{"compound": "orthorhombic germanium(II) sulfide", "space_group": "Pnma", "system": "sheet, 1 layer thick", "method": "vdW-DF", "IP [eV]": 5.11, "lab value": "GeS (orthorhombic (GeS-type, Pnma)): ionisation energy = 5.7 eV (photoemission)"}
{"compound": "SbTaSe4", "space_group": "Cm", "system": "sheet, thickness of 2 layers", "method": "LDA", "work function Φ [eV]": 5.64}
{"compound": "In3NP2", "space_group": "P3m1", "system": "S substituting for N, 1 in 4", "method": "rev-vdW-DF2", "substitution energy [eV]": -2.43}
{"compound": "MoWTeSe3", "system": "sheet", "method": "optB88-vdW", "remark": "doubtful", "electron affinity (EA) [eV]": 5.26}